DFT results

Within PW91+SOC, titanium(III) nitride in Fm-3m (on the lattice of ZrN) is found to have a DOS at EF of 0.617 states/eV per atom and an average band velocity magnitude at EF of 5.257 10⁵ m/s. AlCaCuLi in F-43m (on the lattice of LiCaAgAl) was studied in DFT (PBEsol), where its average nearest-neighbor distance equals 2.923 Å and its Cu-site bond length averaged over the 8 nearest neighbours equals 2.923 Å. CdO6Zn5 in Cm (-0.8% uniaxial strain along [001]) was studied in PET-MAD-S 1.6 (machine-learned potential), where its atomic volume equals 12.4 Å^3/atom. Within WC, BiInNi4 in F-43m is found to have an atomic volume of 14.3 Å^3/atom. Sn in Pm-3m was studied in PW91 (remark: doubtful), where its mean density of states in a window of roughly ±0.2 eV centred on EF equals 0.601 states/eV per atom. Within r2SCAN meta-GGA, an atomically thin sheet of BiSb2ScTe6 (remark: doubtful) is found to have an ionization potential of 4.95 eV. Within TPSS, Al8As7Sb in Pm (remark: doubtful) is found to have an electron effective mass m* of 0.30 m0. Within DFT (PBEsol), rock-salt barium monotelluride in Fm-3m is found to have a mean electronic dielectric constant ε∞ of 6.250, a polarization-averaged long-wavelength refractive index of 2.500 and a refractive index difference ne − no of 0.000. When BaTe (Fm-3m) is measured, the electronic permittivity is 5.66 (rock-salt) and the refractive index is 2.44 (at 589 nm). Fe3P4Pt3Sc in Amm2 (spins alternating (001) planes) was studied in r2SCAN meta-GGA, where its total magnetic moment per atom equals 0.00 μB per atom. Within DFT (PBEsol), Ge3V in Pm-3n (+0.75% uniaxial strain along [111]) (remark: doubtful) is found to have a spin polarization P close to the Fermi level of -39.97 %. Be3Mn5Co4O16 in C2 was studied in PBE+U, where its enthalpy of formation equals -1.94 eV/atom. Within revPBE+D3, AgAsS2 in R-3m is found to have a lowest ω_opt(Γ) (< 0 if imaginary) of -45.66 cm^-1. Within PET-OMAD-S (machine-learned potential), Al2AsIn6N7 in Cm is found to have an enthalpy of formation of -0.20 eV/atom. O4TiV in Pmn21 (+0.5% biaxial strain in the (001) plane) was studied in DFT (PBEsol), where its a equals 2.889 Å, its b lattice parameter equals 9.216 Å, its lattice constant c equals 4.540 Å, its D_calc equals 4.474 g/cm³, its average nearest-neighbor distance equals 1.902 Å and its shortest Ti–neighbor distance in the first coordination shell equals 1.919 Å. Within DFT (PBEsol), GeSi in R3m (+0.8% biaxial strain in the (0001) plane) is found to have a lowest ω_opt(Γ) (< 0 if imaginary) of 84.38 cm^-1. Within PBE+D3(BJ), Cd2MgO5Zn2 in R3m (remark: doubtful; without LO-TO splitting) is found to have a highest Γ-point phonon frequency of 571 cm^-1. An atomically thin sheet of Se4SnZr was studied in DFT (PBEsol), where its a equals 3.720 Å, its b lattice parameter equals 6.682 Å, its average nearest-neighbor distance equals 2.684 Å, its vertical height h between the lowest and highest atoms equals 3.197 Å, its shortest Se–neighbor distance in the first coordination shell equals 2.675 Å and its maximum first-shell bond length around selenium equals 2.779 Å. Within MACE-MPA-0+D3(BJ) (machine-learned potential), Hf3S3Se7Zr2 in P3m1 (-0.75% biaxial strain in the (0001) plane) is found to have an elastic strain energy of 1.149 meV atom⁻¹ and a half-trace of the in-plane stress tensor (compression negative) of -1.068 GPa. CGe2OS in Cc (-0.75% biaxial strain in the (001) plane) was studied in MACE-MPA-0 (machine-learned potential), where its atomic volume equals 17.5 Å^3/atom. RbTlTe2 in P63/mmc was studied in DFT (PBE) (remark: doubtful), where its mean density of states in a window of roughly ±0.2 eV centred on EF equals 0.269 states/eV per atom. Within DFT (PBE), L12 Fe3Pd in Pm-3m (at 3 GPa) is found to have a mean density of states in a window of roughly ±0.2 eV centred on EF of 1.073 states/eV per atom, an average band velocity magnitude at EF of 2.874 10⁵ m/s, a spin polarization P close to the Fermi level of -75.73 % and a largest local spin magnetic moment μ_spin of 2.757 Bohr magnetons. Within r2SCAN meta-GGA, AsGa4P2Sb in Amm2 (+3% uniaxial strain along [100]) is found to have an elastic strain energy of 7.345 meV atom⁻¹ and a uniaxial tensile stress (negative in compression) of 3.373 GPa. CoMnPdPt in Pmm2 was studied in DFT (PBE) (remark: not the ground state), where its total magnetic moment per atom equals 1.59 μB per atom. sodium tetrachloroindate in C2/m was studied in PBE+D3(BJ), where its electron effective mass m* equals 0.54 m0. An atomically thin sheet of carbon (+2% uniaxial strain in its plane, at right angles to a shortest lattice vector, other dimensions held) was studied in DFT (PBEsol) (remark: doubtful: the k-mesh, or the interpolation on it, may be too coarse; without LO-TO splitting), where its highest Γ-point phonon frequency equals 1533 cm^-1. Within DFT (PBE), GaSeTeTl in Fmmm (+1% uniaxial strain along [100]) is found to have an a of 6.808 Å, a b lattice parameter of 11.81 Å, a lattice constant c of 12.05 Å, a D_calc of 6.592 g/cm³, an average nearest-neighbor distance of 2.762 Å and a shortest Tl–neighbor distance in the first coordination shell of 3.404 Å. Within PET-OMAD-S+D3(BJ) (machine-learned potential), wurtzite gallium mononitride in P63mc (+2.4% biaxial strain in the (10-10) plane) is found to have an atomic volume of 11.5 Å^3/atom. In the lab, unstrained GaN (P63mc) shows a volume of 11.52 Å³/atom (diffraction). B2 LuMg in Pm-3m was studied in DFT (PBE), where its bulk modulus B0 equals 45 GPa. wurtzite aluminium nitride (+1% uniaxial strain along [0001]) was studied in PET-OMat-S (machine-learned potential), where its elastic strain energy equals 1.063 meV atom⁻¹ and its uniaxial tensile stress (negative in compression) equals 3.307 GPa. Within DFT (PBE), SrTiO3 in Amm2 is found to have an energy difference ΔE with respect to the P4mm phase of -0.26 meV atom⁻¹. caesium in Im-3m (+3% biaxial strain in the (111) plane) was studied in DFT-LDA, where its mean density of states in a window of roughly ±0.2 eV centred on EF equals 1.264 states/eV per atom and its average band velocity magnitude at EF equals 5.399 10⁵ m/s. Within DFT (PBE), Hf3N8Si3 in R3 (+2.25% uniaxial strain along [0001]) (remark: doubtful) is found to have an elastic strain energy of 5.837 meV atom⁻¹.